## rhombohedral Ga8Pt6Ge in #148
DFT (r2SCAN) results
volume: 16.5 Å³ per atom

## monoclinic GaIn3AsSb3 in #8
DFT (PBEsol) results
volume: 31.5 Å³ per atom

## rhombohedral AuSr2P in #160
r2SCAN+rVV10 results
volume: 31.2 Å³ per atom

## monoclinic PbCu4GeS4Se2 in #8
DFT (r2SCAN) results
volume: 20.7 Å³ per atom

## orthorhombic Cu3Ru3Co in #44
PET-OMat-S (machine-learned potential) results
volume: 12.7 Å³ per atom

## orthorhombic PdNbSi in #62
DFT (r2SCAN) results
volume: 15.1 Å³ per atom

## HfTa4C4 in I4/m
DFT (r2SCAN) results
volume: 12.5 Å³ per atom

## monoclinic Sn5SiGe4 in #8
DFT (PBEsol) results
volume: 28.2 Å³ per atom

## tetragonal Au3AgY6La2 in #107
DFT (r2SCAN) results
volume: 27.5 Å³ per atom

## Bi2Se2S in C2/m
rev-vdW-DF2 results
volume: 27.9 Å³ per atom

## monoclinic SnAuPd4 in #12
DFT (PBEsol) results
volume: 15.7 Å³ per atom

## orthorhombic CoAgCl3 in #36
HSE06+D3 results
remark: not the ground state
volume: 25.0 Å³ per atom

## triclinic Os2WMo3Te8 in #1
hybrid DFT (HSE06) results
volume: 25.6 Å³ per atom

## Y3IrNi2Al3 in P-62m
DFT (PBEsol) results
volume: 18.1 Å³ per atom

## tetragonal PtNa4O4 in #87
DFT (r2SCAN) results
volume: 13.0 Å³ per atom

## monoclinic Zn5MgO6 in #12
hybrid DFT (HSE06) results
volume: 9.7 Å³ per atom

## tetragonal In3HfSc2 in #123
MACE-MPA-0 (machine-learned potential) results
volume: 22.2 Å³ per atom

## Bi3As2Se2 in P-1
DFT (PBEsol) results
volume: 28.2 Å³ per atom

## monoclinic Sn2CuAs3 in #9
DFT (PBEsol) results
volume: 25.3 Å³ per atom

## rhombohedral Ag2Cu3Sc in #160
DFT (r2SCAN) results
volume: 15.1 Å³ per atom

## ZrInSeS in R3m
DFT (r2SCAN) results
volume: 24.6 Å³ per atom

## tetragonal In2Mg2Co in #123
DFT (PBEsol) results
volume: 22.6 Å³ per atom

## zinc-blende GaN
MACE-MPA-0+D3(BJ) (machine-learned potential) results
volume: 11.4 Å³ per atom
measured: GaN (P63mc): volume 11.52 Å³/atom (diffraction)

## trigonal Ga2Mn2Si in #164
DFT (PBEsol) results
volume: 13.8 Å³ per atom

## Mg3BN3 in P4/mmm
hybrid DFT (HSE06) results
volume: 10.6 Å³ per atom
measured: Mg3BN3 (P63/mmc): volume 12.46 Å³/atom (diffraction)

## monoclinic Mo4WS10 in #8
rVV10 results
volume: 18.5 Å³ per atom

## orthorhombic LaPTe in #62
DFT (PBEsol) results
volume: 26.2 Å³ per atom

## orthorhombic Ga2InN2As in #44
DFT (r2SCAN) results
volume: 16.0 Å³ per atom

## monoclinic Sn2Au3Pd2 in #12
DFT (r2SCAN) results
volume: 18.3 Å³ per atom

## monoclinic Al2Ga6As7Sb in #8
GFN1-xTB (tight binding) results
volume: 24.0 Å³ per atom

## hexagonal FeB2 in #194
DFT (r2SCAN) results
volume: 7.5 Å³ per atom
measured: FeB2 (P6/mmm): volume 8.12 Å³/atom (diffraction)

## rhombohedral PdTe in #160
DFT (r2SCAN) results
volume: 22.7 Å³ per atom
measured: PdTe (P63/mmc): volume 21.17 Å³/atom (diffraction)